Computed values

orthorhombic Bi₂S₃, based on the r²SCAN-rVV10 crystal structure by G₀W₀@r2SCAN → calculated least direct gap 2.06 eV [experiment: Bi2S3 (Pnma): smallest direct gap = 1.7 eV (electrodeposited film)]
weissbergite (TlSbS₂), based on the r²SCAN-rVV10 crystal structure by DD-r2SCANH with spin-orbit coupling → calculated least direct gap 1.97 eV [experiment: smallest direct gap = 1.69 eV (300 K, reflectivity)]
orthorhombic BaI₂ (No. 62) by vdW-DF3-opt2 → calculated least direct gap 3.13 eV
P₂Se₅ (No. 14) by B3LYP (remark: it relaxed far from the starting structure) → calculated least direct gap 2.99 eV
LiClO₄ (No. 62) by vdW-DF-cx → calculated least direct gap 6.01 eV
beta-MoMgO₄ by revTPSS → calculated least direct gap 3.81 eV [experiment: band gap = 4.97 eV (single crystal, optical absorption edge)]
ZnMn₂As₂ (No. 164) by HSEsol → calculated least direct gap 1.30 eV
Hg₃Tl₂S₄ (No. 15) by HSE06 → calculated least direct gap 2.67 eV
In₂BaO₄ (No. 14), r2SCAN-optimized structure by HSE06 with spin-orbit coupling → calculated least direct gap 2.71 eV [experiment: band gap = 2.8 eV (monoclinic, powder, diffuse reflectance)]
RbSb (No. 19), based on the r²SCAN-rVV10 crystal structure by DD-r2SCANH with spin-orbit coupling → calculated least direct gap 1.40 eV [experiment: band gap = 0.88 eV]
BiTlS₂ (No. 166), based on the r²SCAN-rVV10 crystal structure by LC-ωPBE → calculated least direct gap 4.72 eV [experiment: band gap = 0.4 eV]
Sr2PbO4-type SnCd₂O₄, r2SCAN-optimized structure by r2SCAN0 → calculated least direct gap 3.17 eV